Computed values

tetragonal zirconium titanium niobium nitride ZrTi2NbN4 (P4/mmm) / r2SCAN meta-GGA / lattice constant a 3.103 Å / length of lattice vector c 8.770 Å / mass per unit volume 6.606 g/cm3 / average nearest-neighbor distance ⟨d_NN⟩ 2.153 Å
rhombohedral Ga3AlP2Sb2 (R3m), -2.4% uniaxial strain along [11-20] / r2SCAN meta-GGA / lattice constant a 4.111 Å / length of lattice vector c 40.44 Å / mass per unit volume 4.634 g/cm3 / average nearest-neighbor distance ⟨d_NN⟩ 2.451 Å / shortest bond length from Ga to its first coordination sphere 2.368 Å / maximum distance from Ga to its first-shell neighbors 2.654 Å
orthorhombic Ti5Ga intermetallic (Cmmm) / r2SCAN meta-GGA / lattice constant a 4.031 Å / length of lattice vector b 12.30 Å / length of lattice vector c 4.008 Å / mass per unit volume 5.166 g/cm3 / average nearest-neighbor distance ⟨d_NN⟩ 2.842 Å / average distance from Ga to its 12 nearest neighbors 2.853 Å
Ca2IrAgC (P4/mmm) / r2SCAN meta-GGA / lattice constant a 5.137 Å / length of lattice vector c 3.822 Å / mass per unit volume 6.457 g/cm3 / average nearest-neighbor distance ⟨d_NN⟩ 2.432 Å
orthorhombic Sr2Au intermetallic (Pnnm) / r2SCAN meta-GGA / lattice constant a 7.252 Å / length of lattice vector b 7.589 Å / length of lattice vector c 4.530 Å / mass per unit volume 4.958 g/cm3 / average nearest-neighbor distance ⟨d_NN⟩ 3.124 Å
GeSi2 (P-3m1), +1% biaxial strain in the (0001) plane / r2SCAN meta-GGA / lattice constant a 3.934 Å / length of lattice vector c 9.501 Å / mass per unit volume 3.358 g/cm3 / average nearest-neighbor distance ⟨d_NN⟩ 2.381 Å / shortest bond length from Si to its first coordination sphere 2.344 Å / maximum distance from Si to its first-shell neighbors 2.408 Å
tetragonal GdSc4 intermetallic (I4/mmm) / GGA-PBEsol / lattice constant a 3.277 Å / length of lattice vector c 23.07 Å / mass per unit volume 4.519 g/cm3 / average nearest-neighbor distance ⟨d_NN⟩ 3.233 Å
hexagonal BaAgSn intermetallic (P63/mmc) / GGA-PBEsol / lattice constant a 4.734 Å / length of lattice vector c 9.686 Å / mass per unit volume 6.428 g/cm3 / average nearest-neighbor distance ⟨d_NN⟩ 3.040 Å
hexagonal Mn3Ge / r2SCAN meta-GGA / lattice constant a 5.452 Å / length of lattice vector c 4.384 Å / mass per unit volume 6.988 g/cm3 / average nearest-neighbor distance ⟨d_NN⟩ 2.687 Å / shortest bond length from Mn to its first coordination sphere 2.687 Å / maximum distance from Mn to its first-shell neighbors 2.760 Å [experimental value: a = 5.347 Å (D0_19, composition Mn3.4Ge)]
rhombohedral copper aluminum tin oxide CuAlSn2O6 (R3) / r2SCAN meta-GGA / lattice constant a 5.259 Å / length of lattice vector c 13.62 Å / mass per unit volume 6.473 g/cm3 / average nearest-neighbor distance ⟨d_NN⟩ 1.973 Å
CsYSTe (R3m) / r2SCAN meta-GGA / lattice constant a 4.293 Å / length of lattice vector c 25.60 Å / mass per unit volume 4.651 g/cm3 / average nearest-neighbor distance ⟨d_NN⟩ 3.071 Å
tetragonal BaCaAg2Te2F2 (P4mm), at 1 GPa / r2SCAN meta-GGA / lattice constant a 4.317 Å / length of lattice vector c 9.699 Å / mass per unit volume 6.305 g/cm3 / average nearest-neighbor distance ⟨d_NN⟩ 2.680 Å / shortest bond length from F to its first coordination sphere 2.425 Å / maximum distance from F to its first-shell neighbors 2.653 Å
tetragonal Ti3NbMoAl3 intermetallic (P4mm) / r2SCAN meta-GGA / lattice constant a 3.860 Å / length of lattice vector c 8.710 Å / mass per unit volume 5.290 g/cm3 / average nearest-neighbor distance ⟨d_NN⟩ 2.732 Å
rammelsbergite (nickel diarsenide) (Pnnm) / r2SCAN meta-GGA / lattice constant a 4.758 Å / length of lattice vector b 5.771 Å / length of lattice vector c 3.549 Å / mass per unit volume 7.106 g/cm3 / average nearest-neighbor distance ⟨d_NN⟩ 2.347 Å [experimental value: a = 4.758, b = 5.795, c = 3.545 Å (powder, on the paper's own axes), density = 6.97 g/cm³ (rammelsbergite)]
anatase-type zirconia, +2.4% biaxial strain in the (110) plane / r2SCAN meta-GGA / lattice constant a 4.003 Å / length of lattice vector c 10.97 Å / mass per unit volume 4.665 g/cm3 / average nearest-neighbor distance ⟨d_NN⟩ 2.079 Å / shortest bond length from O to its first coordination sphere 2.079 Å / maximum distance from O to its first-shell neighbors 2.180 Å [experimental value: unstrained ZrO2 (phase not stated): density = 6.1 g/cm³ (ceramic, approximate value)]
trigonal RbLiTeCl6 (P312) / r2SCAN meta-GGA / lattice constant a 6.644 Å / length of lattice vector c 7.359 Å / mass per unit volume 2.554 g/cm3 / average nearest-neighbor distance ⟨d_NN⟩ 2.644 Å